DFT-HSE06 gives SnHgTl2S4 (No. 121) a computed bandgap energy of 1.50 eV.
DFT-HSE06 predicts that NaPF6 (No. 148) has a computed bandgap energy of 9.85 eV.
r²SCAN+U+rVV10 predicts that Ni7O8 (No. 123) has a computed bandgap energy of 0.00 eV.
DFT-HSE06 predicts that Cs2Hg6Te7 (P42nm) has a computed bandgap energy of 0.82 eV.
HSE06+D3 predicts that FrBeHBr2 (P212121) has a computed bandgap energy of 5.87 eV.
DD-RSH-CAM with spin-orbit coupling predicts that RbAgC2 (P42/mmc) has a computed bandgap energy of 5.19 eV.
r²SCAN+rVV10 predicts that CsBr2 (No. 139) has a computed bandgap energy of 2.10 eV.
DFT-r2SCAN gives ScTi3S6 (P1) a computed bandgap energy of 0.00 eV.
DFT-r2SCAN gives TiMgSrO4 (No. 129) a computed bandgap energy of 2.36 eV.
DFT-r2SCAN gives TlSbO3 (No. 163) a computed bandgap energy of 2.99 eV.
DFT-r2SCAN gives Li4PO4F (No. 2) a computed bandgap energy of 6.76 eV.
DFT-HSE06 gives Ba2Li2TeO6 (No. 166) a computed bandgap energy of 4.75 eV.
DFT-PBE predicts that AuCu3-type Pt3Y has a computed bandgap energy of 0.00 eV.
DFT-HSE06 gives Cu3CsSe2 (No. 5) a computed bandgap energy of 3.08 eV.
DFT-r2SCAN gives OsO2 (Pbcn) a computed bandgap energy of 0.00 eV.
DFT-HSE06 gives TaCaF7 (No. 59) a computed bandgap energy of 7.76 eV.
DFT-r2SCAN predicts that Cr3Ti3SiP2 (No. 189) has a computed bandgap energy of 0.00 eV.
r²SCANh predicts that BPS4 (I-4) has a computed bandgap energy of 3.51 eV. As measured, BPS4 (alloy, Ibam) has a band gap of 3.3 eV (UV-vis-NIR spectroscopy).
HSEsol predicts that HgMgCs2F6 (No. 166) has a computed bandgap energy of 5.12 eV.
DFT-HSE06 predicts that ScCaNaF6 (No. 143) has a computed bandgap energy of 8.80 eV.
DFT-HSE06 gives RbBaYF6 (P-6) a computed bandgap energy of 8.81 eV.
DFT-r2SCAN gives ZnTiB2O6 (C2/c) a computed bandgap energy of 3.03 eV.
DFT-r2SCAN predicts that CaBeCO3F2 (No. 6) (no spin) has a computed bandgap energy of 6.41 eV.
HSEsol gives Cd2BaAs2 (No. 139) a computed bandgap energy of 0.25 eV. Experiment gives Cd2BaAs2 (P-3m1) a band gap of 0.73 eV (powder, photoluminescence).
GW (G0W0 from r²SCAN) predicts that (H3O)MgF3·6H2O (No. 146) has a computed bandgap energy of 10.34 eV.
r²SCAN+rVV10 gives Si9Sb (P2/m) a computed bandgap energy of 0.00 eV.
DFT-PBE gives Rh3Sn2 (P-6m2) a computed bandgap energy of 0.00 eV.
r²SCAN+rVV10 predicts that CsC2N3 (No. 1) has a computed bandgap energy of 3.08 eV.
r²SCAN+rVV10 predicts that Al2CoFeMn4 (No. 115) has a computed bandgap energy of 0.00 eV.
DFT-r2SCAN predicts that Zn2NiY6 (No. 71) has a computed bandgap energy of 0.00 eV.
DFT-r2SCAN gives Ba3NaN (No. 221) a computed bandgap energy of 0.00 eV. In experiments on Ba3NaN (P63/mmc), the band gap is 0 eV (metallic, no gap).
DFT-r2SCAN gives ThN2 (No. 71) a computed bandgap energy of 0.27 eV.